Q: What does DFT (PBEsol) give for rock salt scandium phosphide?
A: The lattice constant a is 5.253 Å.
Experimentally, it has a = 5.312 Å (X-ray diffraction).

Q: What does DFT (PBE) give for Hf on the Sc site in ScRu<sub>3</sub>C (#221) (with 25% hafnium)?
A: The lattice constant a is 4.076 Å, the mean distance between the dopant and its 12 nearest neighbours is 2.864 Å and the per-atom volume change ΔV/V<sub>0</sub> is -0.005 %.

Task: estimate the DFT (PBEsol) result for YScSi<sub>2</sub>O<sub>7</sub> (#5).
Answer: lattice constant a 6.690 Å, unit-cell edge length b 8.672 Å, lattice parameter c 4.696 Å and interaxial angle β in the conventional cell 101.6 deg

Q: What does DFT (r2SCAN) give for H-phase Ti<sub>2</sub>CS?
A: The lattice constant a is 3.206 Å and the lattice parameter c is 11.23 Å.
When it is measured, a = 3.21, c = 11.22 Å (MAX phase).

Q: What does DFT (r2SCAN) give for vanadium on the Sn site (site 2 of 2) in HfSn<sub>3</sub>O<sub>8</sub> (#21) (sublattice concentration 1/12)?
A: The lattice constant a is 5.608 Å, the unit-cell edge length b is 10.34 Å, the lattice parameter c is 5.619 Å, the mean distance between the dopant and its 6 nearest neighbours is 1.965 Å and the per-atom volume change ΔV/V<sub>0</sub> is -1.272 %.

Task: estimate the DFT (r2SCAN) result for Cd<sub>2</sub>ZnSSe<sub>2</sub> (#119).
Answer: lattice constant a 4.149 Å, lattice parameter c 17.82 Å, calculated density 5.200 g/cc, nearest-neighbor distance averaged over all atoms 2.510 Å and minimum interatomic distance 2.473 Å

Q: What does DFT (PBEsol) give for copper(I) sulfide (#141) (at a (001) biaxial strain of +0.75%)?
A: The lattice constant a is 6.906 Å and the lattice parameter c is 3.723 Å.

Task: estimate the rVV10 result for SnPbSeTe (#160).
Answer: lattice constant a 4.485 Å and lattice parameter c 22.51 Å

Q: What does DFT (r2SCAN) give for orthorhombic silver indium sulfide?
A: The lattice constant a is 7.049 Å, the unit-cell edge length b is 8.296 Å and the lattice parameter c is 6.745 Å.
In experiments on it, a = 6.997, b = 8.273, c = 6.694 Å (diffraction, on the paper's own axes).

Task: estimate the DFT (PBE) result for ordered Zr<sub>0.5</sub>Ti<sub>0.5</sub>H (#115).
Answer: lattice constant a 3.102 Å and lattice parameter c 9.597 Å

Q: What does DFT (r2SCAN) give for CuPt-ordered GaAs<sub>0.5</sub>Sb<sub>0.5</sub> (#160)?
A: The lattice constant a is 4.178 Å and the lattice parameter c is 20.49 Å.

Task: estimate the DFT (PBEsol) result for Al on the Zn site (site 2 of 4) in MgZn<sub>2</sub>O<sub>3</sub> (#156) (sublattice concentration 1/12).
Answer: lattice constant a 3.252 Å, lattice parameter c 15.49 Å, mean distance between the dopant and its 4 nearest neighbours 1.807 Å and per-atom volume change ΔV/V<sub>0</sub> 0.089 %

Task: estimate the DFT (PBEsol) result for CoNiSi<sub>2</sub> (#26).
Answer: lattice constant a 3.107 Å, unit-cell edge length b 5.750 Å, lattice parameter c 5.190 Å, calculated density 6.224 g/cc, nearest-neighbor distance averaged over all atoms 2.256 Å and minimum interatomic distance 2.240 Å

Task: estimate the PBE+D3(BJ) result for t-tellurium.
Answer: lattice constant a 4.321 Å and lattice parameter c 5.972 Å
In the lab, it shows a = 4.457, c = 5.927 Å (hexagonal).

Q: What does DFT (PBE) give for Pb substituting for Al in In3AlO6 (R3) (1 in 4)?
A: The lattice constant a is 5.471 Å, the lattice parameter c is 14.50 Å, the mean distance between the dopant and its 6 nearest neighbours is 2.271 Å and the per-atom volume change ΔV/V<sub>0</sub> is 4.684 %.

Q: What does rev-vdW-DF2 give for CdPTe<sub>3</sub> (#148)?
A: The lattice constant a is 7.090 Å, the lattice parameter c is 20.73 Å, the calculated density is 5.811 g/cc, the nearest-neighbor distance averaged over all atoms is 2.546 Å and the mean layer spacing is 6.908 Å.

Task: estimate the DFT (PBE) result for GaBSb<sub>2</sub> (#160).
Answer: lattice constant a 4.044 Å, lattice parameter c 20.20 Å, calculated density 5.643 g/cc, nearest-neighbor distance averaged over all atoms 2.397 Å and minimum interatomic distance 2.289 Å

Q: What does DFT (PBE) give for MgAl<sub>2</sub>N<sub>2</sub> (#166)?
A: The lattice constant a is 3.028 Å, the lattice parameter c is 21.66 Å, the calculated density is 3.078 g/cc, the nearest-neighbor distance averaged over all atoms is 2.018 Å and the minimum interatomic distance is 1.962 Å.

Q: What does DFT (PBEsol) give for Rb2BrI (P4/mmm)?
A: The lattice constant a is 5.016 Å and the lattice parameter c is 7.094 Å.

Task: estimate the DFT (PBE) result for TiGeSi (#22).
Answer: lattice constant a 4.936 Å, unit-cell edge length b 8.471 Å, lattice parameter c 8.705 Å, calculated density 5.423 g/cc, nearest-neighbor distance averaged over all atoms 2.598 Å and minimum interatomic distance 2.596 Å

Q: What does DFT (PBEsol) give for Zr on the Al site (site 2 of 3) in ordered In<sub>0.5</sub>Al<sub>1.5</sub>O<sub>3</sub> (#146) (sublattice concentration 1/12)?
A: The lattice constant a is 5.027 Å, the lattice parameter c is 13.49 Å, the mean distance between the dopant and its 6 nearest neighbours is 2.087 Å and the per-atom volume change ΔV/V<sub>0</sub> is 3.850 %.

Task: estimate the DFT (PBE) result for HfSn<sub>2</sub>GeO<sub>8</sub> (#35).
Answer: lattice constant a 6.706 Å, unit-cell edge length b 6.743 Å and lattice parameter c 6.323 Å

Task: estimate the DFT (PBEsol) result for Cl substituting for O (site 1 of 2) in ScCu3In2O6 (C2/m) (1 in 18).
Answer: lattice constant a 5.736 Å, unit-cell edge length b 9.965 Å, lattice parameter c 6.099 Å, average distance from the dopant site to its nearest neighbor 2.181 Å and per-atom volume change ΔV/V<sub>0</sub> 2.917 %

Q: What does PBE+D3(BJ) give for WVS4 (P-6m2, No. 187)?
A: The lattice constant a is 3.146 Å and the lattice parameter c is 11.84 Å.

Task: estimate the DFT (PBEsol) result for As substituting for Se in Zn2SSe (P3m1) (under +3% of biaxial strain in the (0001) plane, 16.7% As).
Answer: lattice constant a 3.997 Å, lattice parameter c 6.285 Å, mean distance between the dopant and its 4 nearest neighbours 2.412 Å and per-atom volume change ΔV/V<sub>0</sub> 0.311 %

Task: estimate the DFT (PBEsol) result for Zr<sub>3</sub>GeO<sub>8</sub> (#121).
Answer: lattice constant a 4.994 Å and lattice parameter c 10.41 Å
Experimentally, it has a = 5.005, c = 10.452 Å (diffraction).

Task: estimate the DFT (PBEsol) result for Pb on the Cu site in K<sub>5</sub>CuSb<sub>2</sub> (#166) (25% Pb-doped, at a (0001) biaxial strain of +1.2% (ordered structure's axes)).
Answer: lattice constant a 5.961 Å, lattice parameter c 28.06 Å, mean distance between the dopant and its 2 nearest neighbours 2.944 Å and per-atom volume change ΔV/V<sub>0</sub> 0.956 %

Q: What does DFT (PBEsol) give for LuNiP (#216)?
A: The lattice constant a is 5.792 Å, the calculated density is 9.047 g/cc, the nearest-neighbor distance averaged over all atoms is 2.508 Å and the minimum interatomic distance is 2.508 Å.

Q: What does PBE+D3(BJ) give for La<sub>2</sub>C<sub>2</sub>IBr (#8)?
A: The lattice constant a is 7.484 Å, the unit-cell edge length b is 4.082 Å, the lattice parameter c is 10.35 Å, the calculated density is 5.356 g/cc, the nearest-neighbor distance averaged over all atoms is 2.320 Å and the interaxial angle β in the conventional cell is 94.01 deg.

Q: What does DFT (PBEsol) give for F substituting for C in HfC (I4/mmm) (under +1% of biaxial strain in the (001) plane, 1 in 16)?
A: The lattice constant a is 3.289 Å, the lattice parameter c is 4.599 Å, the mean distance between the dopant and its 6 nearest neighbours is 2.441 Å and the per-atom volume change ΔV/V<sub>0</sub> is 0.274 %.

Task: estimate the DFT (PBE) result for GeSSe (#9).
Answer: lattice constant a 8.356 Å, unit-cell edge length b 8.415 Å, lattice parameter c 6.168 Å and interaxial angle β in the conventional cell 130.6 deg

Q: What does DFT (r2SCAN) give for Mg on the Zn site (site 2 of 3) in 6H-zinc sulfide (sublattice concentration 1/18)?
A: The lattice constant a is 3.817 Å, the lattice parameter c is 18.73 Å, the mean distance between the dopant and its 4 nearest neighbours is 2.417 Å and the per-atom volume change ΔV/V<sub>0</sub> is 0.871 %.